compound, space group, case, method, remark, result, measured
tetragonal Cs2CuInBr6, I4/mmm, +0.75% equibiaxial strain in (110), GGA-PBE, doubtful, directionally averaged hole effective mass (harmonic mean) 0.996 m0, -
monoclinic Mg2GeSiN4, Pc, -, GLLB-SC, -, directionally averaged hole effective mass (harmonic mean) 1.977 m0, -
rhombohedral Sc2InGaS6, R3, -, r²SCAN, -, directionally averaged hole effective mass (harmonic mean) 0.568 m0, -
double perovskite Ca2TiSiO6, -, +4.5% equibiaxial strain in (001), r²SCAN, doubtful, directionally averaged hole effective mass (harmonic mean) 1.149 m0, -
tetragonal hafnium germanate, P-4m2, -, r²SCAN+rVV10, doubtful, directionally averaged hole effective mass (harmonic mean) 1.569 m0, -
monoclinic KCuH2O2, C2, at 10 GPa, PBE+D3(BJ), doubtful, directionally averaged hole effective mass (harmonic mean) 2.692 m0, -
SnGeO2, Pmn21, -, rev-vdW-DF2, -, directionally averaged hole effective mass (harmonic mean) 0.639 m0, -
orthorhombic zirconium germanate, Cmmm, -, vdW-DF-cx, -, directionally averaged hole effective mass (harmonic mean) 1.687 m0, -
6H-silicon carbide, P6_3mc, uniaxial strain ε = +1% along [11-20], GFN1-xTB (tight binding), -, directionally averaged hole effective mass (harmonic mean) 0.897 m0; strain-induced change in total energy 1.225 meV per atom; uniaxial stress (tension positive) 3.467 GPa, "SiC (6H, P63mc): hole mass 1 m_e (p-type, Hall measurements)"
Cs3ZnCl5, I4/mcm, -, GGA-PBE, doubtful, directionally averaged hole effective mass (harmonic mean) 2.900 m0, -
tetragonal MgSn3O4, P4mm, -, LAK, -, directionally averaged hole effective mass (harmonic mean) 0.863 m0, -
tetragonal Rb2CaH4, I4/mmm, -1% equibiaxial strain in (110), mBJ, -, directionally averaged hole effective mass (harmonic mean) 2.992 m0, -
triclinic lithium ditungstate, P-1, "under biaxial strain of +2% in the (001) plane, other dimensions fixed", r²SCAN, doubtful, directionally averaged hole effective mass (harmonic mean) 5.446 m0, -
monoclinic SnGe2O6, C2, -1% equibiaxial strain in (010), GGA-PBE, doubtful, directionally averaged hole effective mass (harmonic mean) 5.221 m0, -
monoclinic SiGeN2O, P2_1, "under biaxial strain of +2% in the (100) plane, other dimensions fixed", GGA-PBE, -, directionally averaged hole effective mass (harmonic mean) 3.890 m0, -
beta-quartz silica, -, -, TPSS, doubtful, directionally averaged hole effective mass (harmonic mean) 2.852 m0, -
rhombohedral manganese selenide, R-3m, +1% equibiaxial strain in (11-20), GGA-PBEsol, doubtful: the gap is so narrow that the bands may be inverted, directionally averaged hole effective mass (harmonic mean) 0.185 m0, -
Mg3CdO4, Cm, at 4 GPa, GGA-PBEsol, -, directionally averaged hole effective mass (harmonic mean) 2.267 m0, -
cubic cesium lead bromide, Pm-3m, at the lattice parameters of CsHgBr3, GGA-PBE, -, directionally averaged hole effective mass (harmonic mean) 0.092 m0, "unstrained CsPbBr3 (Pnma): hole mass 0.24 m_e (single crystal, angle-resolved photoelectron spectroscopy)"
B1 rubidium hydride, -, -0.75% equibiaxial strain in (001), r²SCAN, -, directionally averaged hole effective mass (harmonic mean) 0.904 m0, -
monoclinic lithium manganese(III) oxide, P2/c, shear strain of +4.5% between the [001] and [010] directions, GGA-PBE, doubtful: the differences between the cells may be largely numerical noise or rounding, directionally averaged hole effective mass (harmonic mean) 0.859 m0, -
trigonal KTlSnF6, P3m1, -, GGA-PBE, doubtful, directionally averaged hole effective mass (harmonic mean) 1.882 m0, -
tetragonal Pb2ZrHfO6, P4mm, -, GGA-PBE, -, directionally averaged hole effective mass (harmonic mean) 0.615 m0; relative total energy (Cm phase taken as zero) 9.64 meV per atom, -
trigonal HfZr2O6, P-3m1, at 8 GPa, GLLB-SC, -, directionally averaged hole effective mass (harmonic mean) 0.659 m0, -